According to GFN1-xTB (tight binding), TiMoS4 (P-6m2, #187) (remark: doubtful: it relaxed to a cell whose proportions differ from the given one's by over 8%) has a C33 of 80.89 GPa and a C44 of 3.67 GPa.
At the PBEsol level, Rb4GaNbF12 (P-3m1) shows a C33 of 12.92 GPa and a C44 of 1.62 GPa.
According to PBE, BaCaTi2O6 (P4mm) has a C33 of 39.69 GPa, a ν_VRH of 0.287, an isotropic aggregate V_P of 4.995 km/s, a polycrystalline transverse sound velocity of 2.731 km/s and a Debye temperature from elastic constants of 385.4 K.
According to PBE+D3(BJ), Mo3ReS8 (P-6m2) has a C33 of 65.74 GPa and a C44 of 23.08 GPa.
According to r2SCAN, Sc2LuAlO6 (R3, #146) has a C33 of 278.0 GPa, a C44 of 93.44 GPa, a ν_VRH of 0.300, an isotropic aggregate V_P of 7.427 km/s, a polycrystalline transverse sound velocity of 3.972 km/s and a Debye temperature from elastic constants of 588.8 K.
According to PBE, TaSiC2 (P3m1, #156) has a C33 of 417.5 GPa and a C44 of 65.93 GPa.
According to PBE, La2AsF2Cl (P4mm) has a C33 of 94.35 GPa and a C44 of 21.40 GPa.
At the PBE+D3(BJ) level, ordered In0.5Ga0.5S (R3m, #160) (at the lattice parameters of InGaSe2) shows a C33 of 6.93 GPa and a C44 of 5.81 GPa.
According to PBE+D3(BJ), ordered CdS0.5Se0.5 (R3m, #160) has a C33 of 84.92 GPa and a C44 of 12.47 GPa.
According to LDA, HfN (hafnium mononitride) (P63/mmc, #194) has a C33 of 603.6 GPa, a C44 of 140.1 GPa, a ν_VRH of 0.249, an isotropic aggregate V_P of 6.118 km/s, a polycrystalline transverse sound velocity of 3.536 km/s and a Debye temperature from elastic constants of 523.4 K. In the lab, HfN (B1, Fm-3m) shows a Debye temperature of 421 K (calorimetric, computed per mole of metal atoms, not per mole of all atoms, low-temperature specific heat). In the lab, HfN (cubic, Fm-3m) shows a Poisson's ratio of 0.25.
At the PBE level, SrCaNCl (R3m) shows a C33 of 95.89 GPa and a C44 of 26.83 GPa.
According to PBE, SrZnSi3 (I4mm, #107) has a C33 of 127.3 GPa, a C44 of 50.61 GPa, a ν_VRH of 0.289, an isotropic aggregate V_P of 5.210 km/s, a polycrystalline transverse sound velocity of 2.836 km/s and a Debye temperature from elastic constants of 349.1 K.
At the r2SCAN level, Cd3SSe2 (I-4m2, #119) shows a C33 of 66.57 GPa, a C44 of 23.47 GPa, a ν_VRH of 0.368, an isotropic aggregate V_P of 3.800 km/s, a polycrystalline transverse sound velocity of 1.734 km/s and a Debye temperature from elastic constants of 192.7 K.
According to LDA, ordered W0.5Mo0.5S2 (P-6m2, #187) has a C33 of 67.86 GPa, a C44 of 27.27 GPa and a ν_VRH of 0.193.
According to PW91, wurtzite indium(III) phosphide (P63mc, #186) has a C33 of 120.2 GPa and a C44 of 26.21 GPa.
At the rev-vdW-DF2 level, 2H-tungsten(IV) selenide shows a C33 of 50.00 GPa, a C44 of 17.19 GPa and a ν_VRH of 0.202. In experiments on WSe2 (2H, P63/mmc), the C33 is 52.1 GPa (few layers, 300 K, Raman spectroscopy with linear chain analysis) and the C44 is 18.6 GPa (few layers, 300 K, Raman spectroscopy with linear chain analysis).
According to PBEsol, InAl3O6 (R-3) has a C33 of 300.5 GPa and a C44 of 61.02 GPa.
According to rev-vdW-DF2, InPO3 (R3m, #160) has a C33 of 194.4 GPa, a C44 of 12.28 GPa and a ν_VRH of 0.349.
According to r2SCAN, calcite-type gallium orthoborate has a C33 of 297.3 GPa, a C44 of 93.46 GPa, a ν_VRH of 0.270, an isotropic aggregate V_P of 8.632 km/s, a polycrystalline transverse sound velocity of 4.849 km/s and a Debye temperature from elastic constants of 785.0 K.
At the rev-vdW-DF2 level, ε-GaTe (P-6m2) shows a C33 of 29.05 GPa, a C44 of 9.66 GPa and a ν_VRH of 0.242.
According to PBE, ordered Ga0.5Al0.5Sb (P-4m2, #115) has a C33 of 74.54 GPa and a C44 of 36.85 GPa.
At the PBE level, ordered Sc0.5In0.5N (P4/mmm, #123) shows a C33 of 275.6 GPa, a C44 of 126.3 GPa, a ν_VRH of 0.240, an isotropic aggregate V_P of 7.182 km/s, a polycrystalline transverse sound velocity of 4.199 km/s and a Debye temperature from elastic constants of 600.4 K.
At the PBE level, SrSnHf2O6 (P4/mmm, #123) shows a C33 of 331.8 GPa, a C44 of 71.00 GPa, a ν_VRH of 0.270, an isotropic aggregate V_P of 6.069 km/s, a polycrystalline transverse sound velocity of 3.405 km/s and a Debye temperature from elastic constants of 466.2 K.
According to GFN1-xTB (tight binding), ordered Si0.5Ge0.5 (P3m1, #156) has a C33 of 146.9 GPa and a C44 of 31.79 GPa.